DFT results

| formula | space group | case | functional | remark | result | experiment |
|---|---|---|---|---|---|---|
| cubic EuPt4In | F-43m | substitutional strontium on the europium site, substitution level 1/4 | DFT-HSE06 | doubtful: it includes the strain energy of another functional's geometry | substitutional energy 0.29 eV | - |
| trirutile Cr2TeO6 | - | - | DFT-PBEsol | - | maximum spin magnetic moment on a single atom 1.926 μB | ordered moment = 2.45 μB (powder, for Cr, 4.2 K, neutron diffraction) |
| trigonal OsCd2C6N6 | P-31m | substitutional sulfur on the nitrogen site, substitution level 1/18 | AM05 | - | total magnetic moment per cell 1 μB; maximum spin magnetic moment on a single atom 0.268 μB | - |
| monoclinic PdAl3 | P21/m | substitutional cadmium on the aluminum site (3-fold site), 3.33% Cd doping | DFT-r2SCAN | - | D(E) averaged from about 0.4 eV below to about 0.4 eV above E_F 0.257 states/eV per atom | - |